DFT-PBEsol run on antifluorite dipotassium selenide, -1.5% (001) biaxial strain finished: lowest optical phonon at the zone centre (negative if imaginary) = 120.6 cm⁻¹, mean electronic relative permittivity = 3.365, long-wavelength refractive index (mean over directions) = 1.835, birefringence (extraordinary less ordinary index) = 0.001
DFT-r2SCAN run on Mg6S3Se2Te (space group Cm) (remark: doubtful) finished: hole mass (harmonic mean over directions) = 0.722 m_e
DFT-PBEsol run on Cu9AlPt2 (space group P4/mmm) finished: volume = 12 Å³/atom
HSE06@PBE run on ZnMgNBr (space group R3m), at 0.5 GPa finished: calculated band gap = 2.5 eV
DFT-PBE run on Ag3Pd (space group I4/mmm), under uniaxial strain of -1.5% in the [001] direction finished: volume = 17 Å³/atom
LAK run on GeSb2S4 (space group R3m) finished: calculated band gap = 0.4 eV
DFT-PBEsol run on ZnMgO2 (space group R-3m), under uniaxial strain of +1.5% in the [11-20] direction finished: calculated band gap = 2.1 eV [measured: ZnMgO2 (alloy, P63mc): band gap = 4.5 eV (film)]
GW (G0W0 from LDA) run on InAl2Sb3 (space group P3m1) finished: calculated band gap = 1.1 eV